Simulation summary

| Crystal | Space group | lab value | Functional | Remark | Cell volume per atom [Å^3/atom] |
|---|---|---|---|---|---|
| MgBeC | F-43m | - | r2SCAN meta-GGA | - | 10 |
| monoclinic tungsten monoboride | P21/m | WB (I41/amd): volume 10.27 Å³/atom (diffraction) | MACE-MPA-0 (machine-learned potential) | - | 10 |
| LaPdPt3Al3 | P2/m | - | r2SCAN meta-GGA | - | 18 |
| trigonal antimony selenide bromide | P3m1 | - | SCAN+rVV10 | - | 30 |
| WC-type vanadium(III) nitride | - | VN (Fm-3m): volume 8.79 Å³/atom (diffraction) | TM | - | 9 |
| Ta2WTe4S2 | Cm | - | rev-vdW-DF2 | - | 24 |
| IrCo | P-6m2 | - | r²SCAN+rVV10 | - | 13 |
| tetragonal Al5Co4Fe | P4/mmm | - | DFT (PBEsol) | - | 11 |
| monoclinic PbK2SSe | P21/m | - | PET-OMat-S (machine-learned potential) | - | 38 |
| tetragonal InSrN | P4/nmm | - | r2SCAN meta-GGA | - | 21 |
| orthorhombic Ga2Pd2Ba3 | Immm | - | PET-OMAD-S (machine-learned potential) | - | 29 |
| Pt3CuAl2 | P4/mmm | - | r2SCAN meta-GGA | - | 14 |
| monoclinic Pb6Se5Te | C2/m | - | PET-OMat-S (machine-learned potential) | - | 31 |
| baryte (barium sulphate) | - | volume 14.45 Å³/atom (diffraction) | MACE-MPA-0 (machine-learned potential) | - | 15 |
| Pd2TeSe6 | P-31m | - | r2SCAN meta-GGA | doubtful: it relaxed to a cell whose proportions differ from the given one's by over 8% | 22 |
| triclinic CdAg2GeTe3S | P1 | - | r2SCAN meta-GGA | - | 30 |